Calculated properties

r²SCAN+U gives NaNi<sub>2</sub>SbO<sub>6</sub> (space group R3) a net magnetic moment of 0.20 μB/atom.
GGA-PBEsol gives RbMn<sub>2</sub>PTe (space group I4mm) a net magnetic moment of 0.00 μB/atom.
r²SCAN+rVV10 predicts that HfVF8 (space group Cccm) (remark: the magnetic order is undecided) has a net magnetic moment of 0.10 μB/atom.
HSE06 hybrid DFT gives Co<sub>2</sub>In<sub>2</sub>Cr<sub>7</sub>S<sub>16</sub> (cobalt indium chromium sulfide) (space group R3m) a net magnetic moment of 0.89 μB/atom.
r2SCAN meta-GGA gives LiMnOF<sub>2</sub> (space group Cc) a net magnetic moment of 0.00 μB/atom.
HSE06 hybrid DFT predicts that K<sub>3</sub>SbS<sub>4</sub> (space group I-43m) has a net magnetic moment of 0.00 μB/atom.
r²SCAN+U gives ZnMnV<sub>4</sub>O<sub>8</sub> (zinc manganese vanadium oxide) (space group I-4) a net magnetic moment of 0.36 μB/atom.
r²SCAN+rVV10 gives Sr<sub>2</sub>MgO<sub>2</sub>Cl<sub>2</sub> (space group P2<sub>1</sub>/m) a net magnetic moment of 0.00 μB/atom.
r2SCAN meta-GGA predicts that LuMgTl (space group F-43m) has a net magnetic moment of 0.00 μB/atom.
r²SCAN+rVV10 gives PdReCl<sub>6</sub> (palladium rhenium chloride) (space group R-3) a net magnetic moment of 0.00 μB/atom.
r²SCAN+rVV10 predicts that NaOH·2H2O (space group P-1) has a net magnetic moment of 0.00 μB/atom.
HSE06 hybrid DFT predicts that LiTlBaMgF<sub>6</sub> (space group F-43m) has a net magnetic moment of 0.00 μB/atom.
r2SCAN meta-GGA predicts that Zr<sub>2</sub>O (zirconium oxide) (space group Pnnm) has a net magnetic moment of 0.00 μB/atom.
r²SCAN+rVV10 gives K3InAs2 (space group Ibam) a net magnetic moment of 0.00 μB/atom.
r²SCAN+rVV10 predicts that KAuSe (space group P-6m2) has a net magnetic moment of 0.00 μB/atom.
GGA-PBE predicts that monoclinic Rb<sub>2</sub>MoO<sub>4</sub> has a net magnetic moment of 0.00 μB/atom.
r2SCAN meta-GGA gives Ta<sub>4</sub>Co<sub>5</sub>Si<sub>3</sub> (tantalum cobalt silicide) (space group C2/m) a net magnetic moment of 0.00 μB/atom.
r²SCAN+rVV10 gives SrYCuCoO5 (space group P4mm) a net magnetic moment of 0.00 μB/atom.
r2SCAN meta-GGA predicts that the Li-Pd-Pb compound LiPd<sub>2</sub>Pb (space group Fm-3m) has a net magnetic moment of 0.00 μB/atom.
r2SCAN meta-GGA gives KNa2AuH5 (space group I4/mcm) a net magnetic moment of 0.00 μB/atom.
r2SCAN meta-GGA gives the Sc-Ni-Pd-Al compound Sc<sub>3</sub>Ni<sub>2</sub>PdAl<sub>3</sub> (space group P-62m) a net magnetic moment of 0.00 μB/atom.
r2SCAN meta-GGA gives Ba<sub>2</sub>PbTeO<sub>6</sub> (space group R-3) a net magnetic moment of 0.00 μB/atom.
r2SCAN meta-GGA gives SrLaFeTcO<sub>6</sub> (space group Pc) a net magnetic moment of 0.20 μB/atom.
r2SCAN meta-GGA gives LaYCu<sub>2</sub>Ge<sub>2</sub>H<sub>2</sub> (space group P-3m1) a net magnetic moment of 0.00 μB/atom.
r²SCAN+rVV10 gives Gd<sub>3</sub>Au<sub>3</sub>Sb<sub>4</sub> (gadolinium gold antimonide) (space group I-43d) (remark: the magnetic order is undecided) a net magnetic moment of 0.70 μB/atom.
r²SCAN+rVV10 predicts that Na2O2 (space group P-62m) has a net magnetic moment of 0.00 μB/atom.
r2SCAN meta-GGA predicts that the Cs-Rh-Tl-Pb compound Cs<sub>2</sub>Rh<sub>3</sub>Tl<sub>2</sub>Pb<sub>5</sub> (space group P-62m) has a net magnetic moment of 0.00 μB/atom.
r2SCAN meta-GGA predicts that the Pt-Sn compound PtSn<sub>4</sub> (space group Ccce) has a net magnetic moment of 0.00 μB/atom.
When Co2NbAl (Fm-3m) is measured, the saturation moment per atom is 0.3375 μB. r2SCAN meta-GGA gives Heusler Co<sub>2</sub>NbAl a net magnetic moment of 0.50 μB/atom.
r2SCAN meta-GGA gives LuPt3B2 (space group P6/mmm) a net magnetic moment of 0.00 μB/atom.
HSE06 hybrid DFT predicts that BiOF (space group C2/m) has a net magnetic moment of 0.00 μB/atom.
r2SCAN meta-GGA predicts that NaBa<sub>2</sub>ReH<sub>6</sub> (sodium barium rhenium hydride) (space group Fm-3m) has a net magnetic moment of 0.00 μB/atom.